Relaxed structures from a DFT study of interstitial Mn in ZrSiO4 (I41/amd)

They can include metastable forms and reference structures, such as a clean host or a free molecule. Learned potentials proposed many of the starting structures, and made any amorphous part.

A periodic cell (MnO64Si16Zr16, charge +4, net moment 3 μB), relaxed in DD-RSH-CAM:
97
Lattice="6.6226 -6.6226 5.988 6.6226 6.6226 5.988 -6.6226 -6.6226 5.988" pbc="T T T"
Mn 1.653 0.15 1.503
O -1.172 -1.695 2.637
O 1.269 -1.34 2.63
Si 0.005 -1.569 3.74
Zr 3.439 1.691 3.808
O 3.343 -2.885 4.2
O 3.377 -0.465 4.158
O 0.103 -2.818 4.752
O -0.018 -0.376 4.821
Zr 0.032 -4.95 5.215
Si 3.328 -1.646 5.271
O -2.133 -4.903 5.566
O 2.094 1.65 5.571
O 2.087 -4.975 5.68
O 4.484 -5.004 5.665
O 4.528 1.684 5.655
O -4.638 -5.211 6.16
O 4.531 -1.651 6.341
O 2.11 -1.641 6.326
Zr 6.385 4.784 6.621
Zr 0.007 -1.657 6.741
Si 3.278 1.663 6.689
Si 3.285 -4.964 6.767
Si -3.139 -4.888 6.767
Zr 6.617 -1.641 6.763
O -0.038 -6.169 7.14
O -0.008 -3.76 7.132
O 6.444 -3.764 7.109
O 6.632 0.438 7.146
O 6.684 2.848 7.149
O 6.48 -6.229 7.184
O -3.173 -6.229 7.797
O 3.345 -6.169 7.842
O 3.315 -3.76 7.849
O 3.292 0.465 7.775
O 3.284 2.87 7.77
O -3.137 -3.764 7.872
Si 0.022 -4.964 8.215
Si 6.446 -4.887 8.215
Zr 3.3 -1.657 8.241
Si 6.654 1.63 8.223
Zr 3.284 -8.255 8.263
Zr -3.078 -8.461 8.361
O -1.224 -1.651 8.64
O 7.809 -1.702 8.647
O -1.129 -8.312 8.683
O 1.247 -8.253 8.656
O 5.39 -1.673 8.683
O 1.198 -1.641 8.655
O 7.945 -5.211 8.821
O -1.177 -5.003 9.317
O 1.219 -4.975 9.302
O 7.839 1.634 9.318
O 5.434 1.672 9.269
O 5.441 -4.902 9.416
Zr 3.389 1.67 9.583
Si 6.61 -1.673 9.741
Si -0.021 -1.646 9.71
Si 0.084 -8.288 9.76
Zr 3.275 -4.95 9.766
Zr 9.898 1.597 9.762
O 9.897 -0.462 10.146
O 3.272 -9.517 10.153
O 3.328 -7.078 10.158
O 9.879 -2.881 10.155
O 3.203 -2.818 10.23
O 3.325 -0.376 10.161
O 0.05 -9.503 10.815
O 0.032 -7.084 10.823
O -0.036 -2.885 10.781
O 6.658 -2.894 10.817
O -0.07 -0.465 10.823
O 6.601 -0.456 10.812
Zr -0.132 -11.554 11.174
Si 3.319 -8.296 11.229
Zr 0.032 -5.026 11.208
Si 9.845 -1.665 11.209
Si 3.302 -1.569 11.242
Zr 6.54 -4.952 11.387
O 2.091 -4.989 11.651
O 4.495 -4.95 11.701
O 2.12 -8.325 12.322
O 4.54 -8.295 12.286
O 4.479 -1.695 12.345
O 11.058 -1.689 12.286
O 8.683 -1.63 12.313
O 2.038 -1.34 12.351
Si 3.276 -4.993 12.747
Zr 6.646 -1.632 12.706
O 6.638 -6.158 13.195
O 6.646 -3.752 13.2
O 3.298 -6.185 13.823
O 3.245 -3.775 13.82
Zr 3.313 -8.263 14.206
Si 6.652 -4.96 14.281
O 5.401 -4.938 15.314
O 7.836 -4.972 15.399

A periodic cell (MnO64Si16Zr16, charge +3, net moment 4 μB), relaxed in DD-RSH-CAM with forces of up to 0.24 eV/Å left:
97
Lattice="6.6226 -6.6226 5.988 6.6226 6.6226 5.988 -6.6226 -6.6226 5.988" pbc="T T T"
Mn 1.668 0.203 1.52
O 1.228 -1.525 2.647
O -1.203 -1.714 2.655
Si 0.001 -1.628 3.743
Zr 3.413 1.698 3.797
O 3.343 -0.461 4.132
O 3.347 -2.883 4.192
O 0.053 -2.848 4.797
O -0.018 -0.409 4.807
Zr 0.038 -4.961 5.225
Si 3.318 -1.64 5.254
O -2.068 -4.881 5.58
O 2.093 1.649 5.597
O 2.104 -4.974 5.677
O 4.505 -4.993 5.665
O 4.516 1.67 5.663
O -4.557 -5.052 5.915
O 2.103 -1.643 6.316
O 4.523 -1.631 6.326
Si -3.156 -4.835 6.715
Zr 0.002 -1.666 6.744
Si 3.278 1.658 6.715
Zr 6.437 4.795 6.672
Si 3.304 -4.965 6.762
Zr 6.613 -1.642 6.753
O 6.469 -3.745 7.118
O -0.023 -6.177 7.151
O 6.482 -6.193 7.2
O 0.002 -3.76 7.154
O 6.629 0.431 7.15
O 6.656 2.828 7.151
O -3.157 -6.163 7.764
O 3.34 -6.171 7.837
O 3.318 -3.757 7.838
O 3.284 0.457 7.798
O 3.281 2.866 7.795
O -3.16 -3.732 7.853
Si 0.016 -4.97 8.224
Si 6.458 -4.866 8.234
Zr 3.302 -1.654 8.239
Si 6.635 1.619 8.235
Zr -3.135 -8.456 8.323
Zr 3.287 -8.266 8.261
O 7.817 -1.689 8.65
O -1.155 -8.307 8.674
O 1.231 -8.262 8.655
O 5.395 -1.676 8.677
O -1.218 -1.647 8.657
O 1.203 -1.642 8.664
O 7.919 -5.127 8.931
O -1.186 -4.992 9.321
O 1.213 -4.979 9.313
O 7.835 1.635 9.317
O 5.417 1.652 9.279
O 5.412 -4.894 9.406
Si 0.057 -8.283 9.749
Si 6.615 -1.677 9.737
Si -0.012 -1.644 9.728
Zr 3.348 1.664 9.651
Zr 3.273 -4.95 9.758
Zr 9.912 1.605 9.769
O 3.275 -9.503 10.162
O 3.316 -7.071 10.158
O 9.895 -2.876 10.164
O 3.221 -2.835 10.215
O 9.908 -0.458 10.159
O 3.338 -0.401 10.168
O 0.032 -9.495 10.807
O 0.019 -7.077 10.814
O -0.024 -2.881 10.8
O 6.661 -2.902 10.806
O -0.041 -0.461 10.838
O 6.608 -0.467 10.815
Zr -0.079 -11.553 11.175
Si 3.311 -8.282 11.234
Zr 0.015 -5.015 11.214
Si 9.872 -1.664 11.223
Si 3.302 -1.599 11.248
Zr 6.561 -4.975 11.344
O 2.088 -4.987 11.658
O 4.5 -4.968 11.692
O 2.109 -8.3 12.321
O 4.53 -8.281 12.297
O 4.498 -1.714 12.337
O 11.084 -1.687 12.298
O 8.695 -1.641 12.315
O 2.07 -1.413 12.355
Si 3.284 -5.001 12.741
Zr 6.643 -1.644 12.708
O 6.626 -6.168 13.173
O 6.631 -3.761 13.176
O 3.298 -6.186 13.826
O 3.264 -3.788 13.819
Zr 3.314 -8.259 14.22
Si 6.634 -4.967 14.255
O 5.404 -4.95 15.31
O 7.825 -4.972 15.357

A periodic cell (MnO64Si16Zr16, charge +2, net moment 5 μB), relaxed in DD-RSH-CAM:
97
Lattice="6.6226 -6.6226 5.988 6.6226 6.6226 5.988 -6.6226 -6.6226 5.988" pbc="T T T"
Mn 1.653 0.134 1.504
O 1.208 -1.578 2.645
O -1.218 -1.722 2.656
Si -0.011 -1.645 3.74
Zr 3.381 1.688 3.779
O 3.328 -0.466 4.127
O 3.34 -2.878 4.179
O 0.04 -2.855 4.804
O -0.032 -0.425 4.8
Zr 0.029 -4.959 5.225
Si 3.311 -1.644 5.248
O 4.492 -4.96 5.643
O -2.055 -4.86 5.591
O 2.105 1.645 5.62
O 2.098 -4.979 5.667
O 4.518 1.66 5.665
O -4.514 -5.043 5.85
O 2.098 -1.645 6.313
O 4.521 -1.635 6.317
Si -3.151 -4.853 6.733
Zr -0.001 -1.656 6.744
Zr 6.62 -1.637 6.747
Si 3.292 1.651 6.73
Zr 6.447 4.804 6.683
Si 3.301 -4.966 6.75
O 6.527 -3.712 7.136
O 6.628 2.83 7.147
O -0.017 -6.176 7.158
O 6.37 -6.119 7.188
O 0.002 -3.755 7.162
O 6.626 0.433 7.15
O 3.324 -6.176 7.823
O -3.064 -6.12 7.794
O 3.305 -3.755 7.82
O -3.221 -3.712 7.845
O 3.294 0.451 7.815
O 3.288 2.86 7.807
Si 0.006 -4.966 8.231
Si 6.458 -4.853 8.249
Zr 3.306 -1.655 8.239
Si 6.625 1.623 8.235
Zr -3.139 -8.442 8.297
Zr 3.285 -8.275 8.263
O -1.159 -8.319 8.672
O 1.231 -8.266 8.656
O 5.402 -1.662 8.669
O 7.823 -1.656 8.654
O -1.214 -1.636 8.666
O 1.208 -1.645 8.669
O 7.821 -5.043 9.133
O -1.185 -4.96 9.338
O 1.21 -4.979 9.313
O 5.411 1.647 9.284
O 7.834 1.644 9.307
O 5.363 -4.86 9.391
Si 0.052 -8.288 9.747
Si 6.619 -1.66 9.735
Si -0.004 -1.644 9.734
Zr 3.33 1.654 9.696
Zr 3.277 -4.959 9.757
Zr 9.918 1.613 9.754
O 3.274 -9.501 10.163
O 3.317 -7.074 10.156
O 3.267 -2.855 10.178
O 9.901 -2.873 10.161
O 9.916 -0.454 10.164
O 3.339 -0.425 10.181
O 0.029 -9.496 10.808
O 0.013 -7.076 10.805
O -0.034 -2.879 10.803
O 6.656 -2.878 10.806
O 6.613 -0.452 10.813
O -0.021 -0.466 10.854
Zr -0.073 -11.557 11.201
Si 3.311 -8.283 11.234
Zr 0.013 -5.01 11.214
Si 9.878 -1.665 11.223
Si 3.317 -1.645 11.241
Zr 6.599 -4.969 11.276
O 2.095 -4.979 11.664
O 4.518 -4.975 11.685
O 2.106 -8.279 12.315
O 4.528 -8.284 12.3
O 4.525 -1.721 12.324
O 11.089 -1.696 12.298
O 2.099 -1.577 12.336
O 8.699 -1.643 12.313
Si 3.305 -5 12.735
Zr 6.644 -1.652 12.708
O 6.636 -6.172 13.155
O 6.642 -3.762 13.163
O 3.303 -6.19 13.82
O 3.301 -3.792 13.822
Zr 3.311 -8.259 14.221
Si 6.638 -4.971 14.239
O 5.412 -4.962 15.305
O 7.825 -4.977 15.349

A periodic cell (MnO64Si16Zr16, charge +1, net moment 4 μB), relaxed in DD-RSH-CAM with forces of up to 0.17 eV/Å left:
97
Lattice="6.6226 -6.6226 5.988 6.6226 6.6226 5.988 -6.6226 -6.6226 5.988" pbc="T T T"
Mn 1.658 0.051 1.51
O -1.228 -1.698 2.687
O 1.199 -1.659 2.671
Si -0.016 -1.656 3.757
Zr 3.374 1.697 3.782
O 3.337 -2.869 4.199
O 3.309 -0.437 4.151
O 0.023 -2.857 4.833
O -0.019 -0.426 4.809
Zr 0.03 -4.957 5.239
Si 3.31 -1.631 5.249
O -2.063 -4.852 5.607
O 2.101 1.662 5.638
O 2.098 -4.965 5.675
O 4.497 -4.944 5.65
O 4.515 1.664 5.671
O -4.513 -5.033 5.823
O 2.099 -1.634 6.321
O 4.519 -1.618 6.323
Si -3.176 -4.844 6.741
Zr 6.621 -1.622 6.746
Si 3.295 1.664 6.739
Zr 6.5 4.856 6.712
Si 3.304 -4.954 6.751
Zr 0.001 -1.646 6.755
O 6.619 2.82 7.149
O -0.011 -6.158 7.165
O 6.37 -6.083 7.185
O 0 -3.741 7.176
O 6.554 -3.689 7.154
O 6.631 0.434 7.166
O 3.322 -6.158 7.829
O -3.055 -6.08 7.81
O -3.242 -3.688 7.84
O 3.31 -3.741 7.817
O 3.294 0.46 7.819
O 3.292 2.87 7.817
Zr 3.299 -8.265 8.247
Si 0.008 -4.953 8.242
Zr 3.311 -1.647 8.238
Si 6.623 1.633 8.242
Zr -3.192 -8.387 8.283
Si 6.488 -4.845 8.253
O -1.144 -8.283 8.665
O 1.246 -8.255 8.672
O -1.208 -1.618 8.669
O 1.212 -1.634 8.673
O 5.404 -1.648 8.677
O 7.826 -1.645 8.664
O 7.826 -5.033 9.17
O 1.213 -4.965 9.32
O -1.185 -4.943 9.344
O 5.411 1.649 9.299
O 7.83 1.654 9.318
O 5.375 -4.852 9.386
Si 0.047 -8.268 9.746
Si 0 -1.631 9.744
Si 6.62 -1.649 9.742
Zr 3.326 1.664 9.707
Zr 3.284 -4.956 9.753
Zr 9.924 1.649 9.75
O 3.28 -9.491 10.175
O 3.321 -7.064 10.162
O 3.287 -2.856 10.161
O 9.906 -2.856 10.17
O 3.329 -0.426 10.184
O 9.916 -0.434 10.169
O 0.028 -9.478 10.812
O 0.019 -7.058 10.813
O -0.027 -2.868 10.796
O 6.654 -2.869 10.808
O 0.002 -0.438 10.844
O 6.612 -0.441 10.82
Zr -0.063 -11.549 11.214
Si 3.313 -8.271 11.241
Zr 0.008 -4.974 11.234
Si 3.326 -1.656 11.237
Si 9.886 -1.645 11.235
Zr 6.608 -4.958 11.272
O 2.103 -4.969 11.663
O 4.522 -4.974 11.682
O 2.107 -8.267 12.319
O 4.53 -8.27 12.307
O 2.109 -1.658 12.321
O 4.539 -1.697 12.307
O 11.079 -1.66 12.316
O 8.688 -1.632 12.31
Si 3.31 -4.99 12.739
Zr 6.635 -1.642 12.733
O 6.64 -6.162 13.163
O 6.641 -3.753 13.165
O 3.303 -6.188 13.816
O 3.314 -3.804 13.833
Zr 3.311 -8.243 14.24
Si 6.639 -4.958 14.244
O 5.419 -4.958 15.312
O 7.832 -4.96 15.346

A periodic cell (MnO64Si16Zr16, net moment 3 μB), relaxed in DD-RSH-CAM:
97
Lattice="6.6226 -6.6226 5.988 6.6226 6.6226 5.988 -6.6226 -6.6226 5.988" pbc="T T T"
O -1.167 -1.674 2.637
O 1.236 -1.655 2.666
Si 0.027 -1.669 3.735
Zr 3.329 1.638 3.744
O 3.335 -0.475 4.146
O 3.335 -2.885 4.172
O 0.019 -2.883 4.794
O 0.016 -0.473 4.822
Zr 0.016 -4.972 5.226
Si 3.327 -1.671 5.234
O 4.537 -5.01 5.649
O 4.441 1.626 5.646
O -4.498 -4.975 5.656
O -2.077 -4.973 5.663
O 2.116 -4.99 5.657
O 2.065 1.634 5.671
O 2.116 -1.659 6.302
O 4.52 -1.673 6.33
Si -3.29 -4.972 6.732
Si 3.329 -4.993 6.728
Zr 0.043 -1.66 6.737
Zr 6.587 -1.686 6.747
Si 3.272 1.638 6.736
Zr 6.656 4.962 6.727
O 6.675 -6.191 7.146
O 0.012 -3.759 7.122
O -0.012 -6.191 7.16
O 6.671 -3.767 7.159
O 6.645 0.422 7.154
O 6.627 2.877 7.201
O -3.279 -6.185 7.8
O 3.329 -6.202 7.804
O -3.326 -3.747 7.79
O 3.364 -3.746 7.756
O 3.3 0.433 7.81
O 3.306 2.855 7.799
Zr -3.317 -8.286 8.217
Zr 3.396 -8.312 8.209
Si -0.026 -4.951 8.208
Si 6.707 -4.984 8.22
Zr 3.319 -1.66 8.227
Si 6.648 1.631 8.23
O -1.224 -8.398 8.58
O 5.439 -1.665 8.647
O 7.855 -1.665 8.62
O 1.222 -1.64 8.634
O -1.191 -1.648 8.672
O 1.226 -8.217 8.785
O 5.539 -4.998 9.312
O 7.914 -4.989 9.285
O -1.247 -4.919 9.261
O 1.181 -4.925 9.27
O 5.437 1.619 9.305
O 7.857 1.628 9.304
Si -0.106 -8.411 9.712
Zr 3.458 -4.851 9.687
Si 6.657 -1.665 9.712
Si 0.027 -1.623 9.725
Zr 3.328 1.626 9.72
Zr 9.959 1.648 9.729
O 3.382 -9.565 10.14
O 3.306 -2.779 10.116
O 3.577 -7.184 10.172
O 9.933 -2.868 10.153
O 9.937 -0.462 10.153
O 3.323 -0.409 10.155
Mn 1.668 -6.592 10.412
O -0.036 -9.572 10.805
O -0.227 -7.19 10.775
O 6.664 -2.866 10.793
O 0.04 -2.783 10.829
O 6.658 -0.461 10.793
O 0.03 -0.413 10.789
Zr 0.023 -11.623 11.227
Si 3.446 -8.402 11.237
Zr 6.648 -4.983 11.213
Si 9.939 -1.666 11.233
Si 3.324 -1.618 11.218
Zr -0.096 -4.859 11.261
O 2.177 -4.958 11.656
O 4.604 -4.912 11.687
O 2.12 -8.224 12.168
O 8.741 -1.666 12.328
O 11.159 -1.667 12.298
O 2.129 -1.636 12.308
O 4.542 -1.648 12.272
O 4.572 -8.391 12.363
Si 3.374 -4.961 12.73
Zr 6.625 -1.665 12.689
O 6.634 -6.182 13.143
O 6.684 -3.744 13.157
O 3.364 -6.194 13.786
O 3.324 -3.763 13.814
Zr 3.347 -8.289 14.242
Si 6.643 -4.97 14.213
O 5.427 -4.972 15.278
O 7.849 -4.974 15.29

A periodic cell (MnO64Si16Zr16, charge -1, net moment 2 μB), relaxed in DD-RSH-CAM:
97
Lattice="6.6226 -6.6226 5.988 6.6226 6.6226 5.988 -6.6226 -6.6226 5.988" pbc="T T T"
Mn 1.735 -0.012 1.657
O -1.244 -1.678 2.698
O 1.182 -1.746 2.737
Si -0.042 -1.694 3.771
Zr 3.395 1.657 3.758
O 3.348 -2.906 4.238
O 3.3 -0.448 4.214
O -0.029 -0.457 4.818
O -0.045 -2.884 4.862
Zr -0.057 -4.98 5.267
Si 3.303 -1.661 5.268
O -4.525 -4.699 5.466
O 4.497 -4.967 5.648
O 2.09 1.652 5.649
O -2.157 -4.967 5.661
O 2.074 -4.976 5.679
O 4.516 1.65 5.672
O 2.085 -1.669 6.33
O 4.514 -1.636 6.342
Si -3.413 -4.954 6.732
Si 3.296 -4.958 6.734
Zr -0.015 -1.664 6.749
Zr 6.623 -1.63 6.733
Si 3.291 1.652 6.733
Zr 6.542 4.88 6.72
O 0.002 -6.165 7.173
O 6.461 -6.07 7.175
O -0.024 -3.754 7.182
O 6.575 -3.672 7.156
O 6.62 0.405 7.189
O 6.623 2.776 7.151
O 3.312 -6.155 7.824
O -3.309 -3.726 7.818
O 3.31 -3.744 7.802
O 3.288 0.443 7.802
O 3.295 2.866 7.797
O -2.95 -6.113 7.933
Zr 3.329 -8.264 8.223
Si 6.531 -4.846 8.237
Zr 3.31 -1.645 8.248
Zr -3.163 -8.417 8.298
Si 0.005 -4.96 8.25
Si 6.614 1.616 8.256
O -1.084 -8.255 8.645
O 1.288 -8.267 8.682
O 7.825 -1.656 8.654
O -1.209 -1.638 8.663
O 1.207 -1.646 8.65
O 5.404 -1.648 8.678
O 7.804 -5.027 9.248
O 1.228 -4.964 9.304
O 5.382 -4.871 9.349
O 5.405 1.645 9.324
O 7.811 1.626 9.34
O -1.157 -4.919 9.376
Si 0.076 -8.254 9.74
Zr 3.291 -4.958 9.738
Si 6.623 -1.657 9.736
Si 0.007 -1.636 9.733
Zr 9.899 1.629 9.744
Zr 3.291 1.694 9.725
O 3.369 -9.441 10.111
O 3.309 -2.862 10.147
O 9.897 -0.454 10.147
O 3.325 -7.036 10.172
O 9.922 -2.871 10.161
O 3.314 -0.441 10.16
O -0.008 -9.467 10.796
O 0.038 -7.049 10.816
O 0.003 -2.872 10.774
O 6.657 -2.885 10.783
O 6.616 -0.452 10.814
O 0.022 -0.417 10.791
Zr -0.019 -11.555 11.169
Si 3.322 -8.268 11.219
Zr 6.61 -4.973 11.233
Si 3.352 -1.658 11.23
Si 9.883 -1.655 11.224
Zr 0.014 -4.954 11.252
O 2.101 -4.988 11.648
O 4.514 -4.984 11.665
O 2.1 -8.29 12.279
O 4.52 -8.281 12.305
O 2.166 -1.666 12.316
O 4.594 -1.714 12.26
O 8.671 -1.655 12.286
O 11.055 -1.628 12.309
Si 3.302 -5.03 12.731
Zr 6.632 -1.651 12.732
O 6.591 -6.179 13.128
O 6.604 -3.765 13.126
O 3.29 -6.249 13.783
O 3.287 -3.874 13.837
Zr 3.305 -8.308 14.219
Si 6.59 -4.971 14.198
O 7.802 -4.971 15.245
O 5.394 -4.969 15.289

A periodic cell (MnO64Si16Zr16, charge -3), relaxed in DD-RSH-CAM with forces of up to 0.13 eV/Å left:
97
Lattice="6.6226 -6.6226 5.988 6.6226 6.6226 5.988 -6.6226 -6.6226 5.988" pbc="T T T"
Mn 1.653 0.077 1.501
O -1.183 -1.644 2.647
O 1.242 -1.645 2.674
Zr 3.108 1.576 3.576
Si 0.01 -1.616 3.734
O 3.325 -2.898 4.203
O 3.294 -0.489 4.217
O 0.003 -2.84 4.804
O 0.037 -0.43 4.827
Zr -0.078 -4.959 5.257
Si 3.317 -1.692 5.274
O -2.205 -5.046 5.644
O 4.501 -4.958 5.639
O 2.075 -4.965 5.696
O 2.084 1.561 5.726
O 4.555 1.618 5.702
O 2.107 -1.698 6.343
O 4.523 -1.68 6.348
Si -3.615 -5.004 6.626
Si 3.324 -4.965 6.729
Zr -0.003 -1.645 6.724
Si 3.33 1.614 6.726
Zr 6.553 4.941 6.683
Zr 6.63 -1.729 6.755
O 6.33 -6.265 7.085
O -0.039 -3.766 7.148
O -0.007 -6.179 7.175
O 6.653 -3.785 7.22
O 6.638 0.398 7.19
O 6.615 2.827 7.156
O 3.315 -6.179 7.807
O -3.347 -3.785 7.763
O 3.346 -3.766 7.833
O 3.351 0.415 7.814
O 3.314 2.852 7.787
O -3.025 -6.264 7.897
Zr 3.337 -8.261 8.209
Si 6.644 1.629 8.237
Zr -3.245 -8.303 8.299
Si -0.017 -4.964 8.252
Zr 3.31 -1.644 8.259
Si 6.924 -5.004 8.357
O -1.216 -1.679 8.634
O 1.201 -1.699 8.639
O -1.15 -8.325 8.682
O 1.253 -8.303 8.694
O 5.398 -1.66 8.683
O 7.812 -1.659 8.693
O -1.193 -4.958 9.342
O 1.232 -4.964 9.286
O 5.513 -5.045 9.338
O 5.432 1.669 9.314
O 7.842 1.659 9.318
Zr 3.385 -4.959 9.724
O 7.74 -4.301 9.651
Si -0.01 -1.692 9.707
Zr 3.314 1.738 9.699
Si 0.042 -8.322 9.77
Si 6.594 -1.634 9.766
Zr 9.971 1.624 9.755
O 3.499 -9.361 10.031
O 9.952 -2.882 10.117
O 3.309 -7.011 10.171
O 3.304 -2.841 10.178
O 9.909 -0.471 10.151
O 3.268 -0.429 10.155
O 0.02 -7.094 10.818
O -0.019 -2.898 10.778
O 0.013 -0.489 10.765
O 6.621 -0.389 10.798
O -0.022 -9.504 10.854
O 6.431 -2.738 10.939
Si 3.335 -8.257 11.204
Zr -0.041 -4.999 11.215
Si 9.888 -1.698 11.199
Si 3.297 -1.616 11.247
O 2.191 -10.924 11.32
Zr 6.616 -4.884 11.271
Zr 0.203 -11.67 11.408
O 2.087 -4.964 11.651
O 4.498 -4.954 11.656
O 2.118 -8.281 12.276
O 4.532 -8.282 12.287
O 8.676 -1.68 12.275
O 11.079 -1.701 12.288
O 2.066 -1.646 12.308
O 4.49 -1.644 12.335
Si 3.285 -4.994 12.732
Zr 6.592 -1.638 12.761
O 6.579 -6.207 13.155
O 6.617 -3.771 13.182
O 3.291 -6.225 13.779
O 3.313 -3.795 13.813
Zr 3.299 -8.352 14.215
Si 6.6 -5.008 14.244
O 7.845 -5.061 15.245
O 5.371 -5.004 15.264

A periodic cell (MnO64Si16Zr16, charge -1), relaxed in DD-RSH-CAM with forces of up to 0.22 eV/Å left:
97
Lattice="6.6226 -6.6226 5.988 6.6226 6.6226 5.988 -6.6226 -6.6226 5.988" pbc="T T T"
Mn 1.733 0.085 1.632
O -1.185 -1.658 2.648
O 1.227 -1.665 2.711
Zr 3.377 1.611 3.704
Si -0.013 -1.676 3.757
O 3.331 -2.896 4.219
O 3.319 -0.475 4.266
O -0.018 -2.883 4.829
O -0.023 -0.465 4.824
Zr -0.099 -4.991 5.27
Si 3.311 -1.695 5.298
O 2.081 1.642 5.645
O -2.215 -5.021 5.658
O 2.07 -4.974 5.685
O 4.504 -4.954 5.658
O 4.52 1.655 5.659
O 2.088 -1.697 6.35
O 4.518 -1.676 6.37
Si -3.608 -4.977 6.649
Si 3.3 -4.951 6.736
Zr -0.013 -1.677 6.749
Zr 6.624 -1.655 6.735
Si 3.294 1.65 6.715
Zr 6.586 4.93 6.729
O -0.005 -6.189 7.18
O 6.408 -6.197 7.186
O -0.031 -3.775 7.163
O 6.588 -3.739 7.159
O 6.618 0.432 7.171
O 6.618 2.841 7.169
O 3.323 -6.157 7.82
O -3.326 -3.777 7.803
O 3.306 -3.747 7.832
O 3.304 0.439 7.78
O 3.301 2.871 7.779
O -2.973 -6.25 8
Zr 3.333 -8.245 8.217
Si 0.003 -4.974 8.245
Si 6.558 -4.936 8.222
Zr -3.224 -8.298 8.329
Zr 3.302 -1.631 8.267
Si 6.629 1.637 8.251
O 7.819 -1.666 8.642
O -1.135 -8.317 8.657
O 1.259 -8.285 8.682
O -1.213 -1.669 8.67
O 1.192 -1.661 8.658
O 5.403 -1.659 8.687
O 7.825 -5.125 9.227
O 1.225 -4.965 9.307
O 5.405 -4.899 9.345
O 7.827 1.637 9.327
O 5.418 1.654 9.321
O -1.156 -4.926 9.367
Si 0.044 -8.284 9.746
Zr 3.298 -4.933 9.749
Si -0.003 -1.657 9.741
Si 6.626 -1.668 9.737
Zr 3.304 1.743 9.706
Zr 9.927 1.626 9.758
O 3.479 -9.364 10.046
O 9.917 -2.887 10.145
O 3.321 -6.999 10.175
O 3.273 -2.825 10.192
O 9.917 -0.47 10.15
O 3.272 -0.411 10.155
O -0.037 -9.476 10.821
O 0.014 -7.065 10.81
O 0.012 -2.866 10.818
O 6.663 -2.892 10.792
O 6.618 -0.467 10.821
O 0.015 -0.449 10.815
Zr 0.094 -11.587 11.228
Si 3.337 -8.246 11.207
Zr 0.004 -4.971 11.245
Zr 6.615 -4.989 11.242
Si 9.909 -1.679 11.216
O 2.132 -10.993 11.314
Si 3.314 -1.595 11.254
O 4.514 -4.958 11.664
O 2.097 -4.95 11.673
O 2.108 -8.276 12.265
O 4.525 -8.278 12.307
O 4.544 -1.673 12.294
O 8.707 -1.658 12.297
O 11.119 -1.674 12.288
O 2.101 -1.579 12.349
Si 3.311 -4.985 12.749
Zr 6.624 -1.669 12.736
O 6.572 -6.196 13.128
O 6.606 -3.779 13.137
O 3.306 -6.214 13.795
O 3.326 -3.796 13.836
Zr 3.305 -8.344 14.207
Si 6.588 -4.993 14.211
O 7.816 -5.032 15.233
O 5.41 -4.987 15.313

A periodic cell (MnO64Si16Zr16, charge -1, net moment 4 μB), relaxed in DD-RSH-CAM with forces of up to 0.14 eV/Å left:
97
Lattice="6.6226 -6.6226 5.988 6.6226 6.6226 5.988 -6.6226 -6.6226 5.988" pbc="T T T"
O -1.162 -1.676 2.657
O 1.282 -1.606 2.732
Zr 3.35 1.562 3.722
Si 0.026 -1.657 3.75
O 3.341 -2.921 4.25
O 3.354 -0.503 4.345
O 0.028 -2.872 4.821
O -0.026 -0.452 4.826
Zr -0.074 -4.97 5.258
Si 3.32 -1.728 5.349
O -2.204 -4.908 5.61
O 2.085 1.623 5.647
O 2.069 -4.986 5.687
O 4.492 -4.953 5.652
O 4.524 1.648 5.666
O 2.089 -1.718 6.382
O 4.524 -1.715 6.414
Si -3.598 -4.761 6.511
Si 3.295 -4.958 6.742
Zr -0.008 -1.669 6.749
Zr 6.632 -1.652 6.745
Si 3.297 1.634 6.713
Zr 6.524 4.864 6.715
Mn -4.903 -6.584 7.219
O -0.026 -6.182 7.175
O 6.342 -6.123 7.22
O -0.042 -3.767 7.163
O 6.606 -3.714 7.169
O 6.618 0.395 7.182
O 6.646 2.776 7.158
O 3.312 -6.161 7.823
O -3.316 -3.76 7.789
O 3.292 -3.756 7.83
O 3.31 0.435 7.795
O 3.291 2.86 7.775
O -3.095 -6.378 8.134
Zr 3.352 -8.237 8.212
Si -0.019 -4.969 8.243
Si 6.635 1.605 8.25
Si 6.517 -4.893 8.259
Zr 3.31 -1.645 8.293
Zr -3.161 -8.377 8.413
O 7.83 -1.659 8.649
O -1.12 -8.329 8.674
O 1.275 -8.281 8.697
O 1.199 -1.658 8.67
O 5.413 -1.654 8.7
O -1.213 -1.638 8.666
O 1.205 -4.962 9.305
O 7.782 -5.033 9.272
O 5.42 1.644 9.311
O 7.828 1.615 9.335
O -1.189 -4.945 9.351
O 5.368 -4.857 9.375
Si 6.635 -1.655 9.745
Si -0.003 -1.642 9.743
Zr 3.307 1.759 9.665
Si 0.065 -8.272 9.758
Zr 3.283 -4.938 9.753
Zr 9.92 1.595 9.763
O 3.529 -9.346 10.019
O 9.903 -2.897 10.132
O 9.9 -0.479 10.148
O 3.332 -6.991 10.174
O 3.326 -2.844 10.165
O 3.291 -0.423 10.192
O -0.072 -9.462 10.823
O 0.022 -7.054 10.812
O -0.029 -2.884 10.777
O 6.666 -2.871 10.809
O 0.029 -0.438 10.822
O 6.623 -0.446 10.818
Zr 0.032 -11.546 11.208
Si 3.353 -8.243 11.196
Zr -0.003 -4.964 11.243
Zr 6.61 -4.973 11.239
Si 9.877 -1.697 11.209
O 2.108 -10.816 11.253
Si 3.362 -1.648 11.259
O 2.099 -4.956 11.671
O 4.515 -4.956 11.685
O 2.12 -8.262 12.255
O 4.532 -8.286 12.304
O 2.169 -1.768 12.346
O 4.588 -1.687 12.305
O 8.675 -1.664 12.288
O 11.054 -1.668 12.295
Zr 6.636 -1.665 12.732
Si 3.306 -4.993 12.752
O 6.578 -6.195 13.126
O 6.618 -3.778 13.146
O 3.297 -6.222 13.798
O 3.332 -3.824 13.867
Zr 3.311 -8.324 14.21
Si 6.592 -4.998 14.208
O 7.813 -5.043 15.24
O 5.406 -4.985 15.307
